Simulation summary

According to PBEsol+D3, Ba$_{2}$I$_{2}$MgS$_{2}$ (I4/mmm, #139) has an atomic volume of 30.0 Å3/atom.
At the r2SCAN level, cobalt monosilicide (CoSi) (R-3m, #166) shows an atomic volume of 10.5 Å3/atom.
According to HSE06, InNi$_{2}$Sn$_{3}$ (P4$_{2}$/mcm, #132) has an atomic volume of 19.7 Å3/atom.
At the LDA level, Heusler InMgNi$_{2}$ shows an atomic volume of 13.8 Å3/atom.
According to PET-OMat-S (machine-learned potential), As$_{3}$Mn$_{7}$P (Amm2, #38) has an atomic volume of 13.5 Å3/atom.
As measured, Ga2Hf (I41/amd) has a volume of 17.36 Å³/atom (diffraction). At the PET-OMat-S (machine-learned potential) level, Ga$_{2}$Hf (Cmmm, #65) shows an atomic volume of 17.7 Å3/atom.
According to PBEsol, CoNiSbSn (Pmma, #51) has an atomic volume of 16.5 Å3/atom.
According to MACE-MPA-0 (machine-learned potential), B$_{8}$CrW$_{5}$ (C2, #5) has an atomic volume of 9.4 Å3/atom.
According to PBEsol, BiGaGe$_{2}$ (I-42d, #122) has an atomic volume of 27.3 Å3/atom.
According to PET-MAD-S 1.6 (machine-learned potential), Ge$_{2}$PdPt$_{7}$Si$_{4}$Sn$_{2}$Zr$_{8}$ (Cm, #8) has an atomic volume of 19.8 Å3/atom.
At the PBEsol level, Sn$_{2}$SrTe$_{3}$ (Pmc2$_{1}$, #26) shows an atomic volume of 32.5 Å3/atom.
According to SevenNet-l3i5 (machine-learned potential), In$_{2}$NO$_{2}$PZn$_{2}$ (Pm, #6) has an atomic volume of 16.2 Å3/atom.